Simulation summary

Al3PAs2 [P3m1] / hybrid DFT (HSE06) / calculated energy gap: 2.19 eV
rhombohedral AlInP2 [R3m], -1.2% uniaxial strain along [11-20] / r2SCAN+rVV10 / calculated energy gap: 1.38 eV [measured: In0.5Al0.5P (zincblende random alloy, F-43m): smallest direct gap 2.6 eV (film, low-temperature optical absorption)]
rock-salt LiCl [Fm-3m], +0.8% uniaxial strain along [001] / HSE06@PBE / calculated energy gap: 7.83 eV [measured: unstrained LiCl (rock salt, Fm-3m): band gap 9.4 eV (mostly low-temperature values)]
CuInW2O8 [C2/c] / mBJ / calculated energy gap: 0.70 eV
trigonal zirconium disulfide [P-3m1], -0.5% biaxial strain in the (0001) plane / TASK / calculated energy gap: 1.34 eV [measured: unstrained ZrS2 (1T, P-3m1): band gap 1.68 eV]
PbZrO3 [P4mm] / HSE06@PBE / calculated energy gap: 3.20 eV
trigonal C2PbSi [P3m1], on the lattice of SnSiC2 / DFT (PBEsol) / calculated energy gap: 0.82 eV
cubic FeOs2Sn [Fm-3m] / DFT (r2SCAN) / calculated energy gap: 0.00 eV
cubic thallium chloride [Fm-3m] / HSE06@PBE / calculated energy gap: 3.30 eV [measured: TlCl (cubic, Pm-3m): band gap 3.2 eV]
monoclinic Sb8Se9Te3 [Pm], -0.5% uniaxial strain along [010] / hybrid DFT (HSE06) / calculated energy gap: 0.87 eV
2H-zinc sulfide, +1.2% shear strain between [11-20] and [1-100] / DFT (r2SCAN) / calculated energy gap: 2.61 eV [measured: unstrained ZnS (P63mc): band gap 3.87 eV]
trigonal CaMoO6Sn [P312] / DFT (PBEsol) / calculated energy gap: 2.01 eV
tetragonal AuCdSb [P4/nmm] / DFT (r2SCAN) / calculated energy gap: 0.00 eV
tetragonal InN2Sc [P-4m2] / PBE0 / calculated energy gap: 2.87 eV
S5Se3Zr4, isolated sheet, +0.8% biaxial strain in its plane / HSE06@PBE / calculated energy gap: 1.68 eV
hexagonal AsO7SbSi [P63] / DFT (PBE) / calculated energy gap: 2.11 eV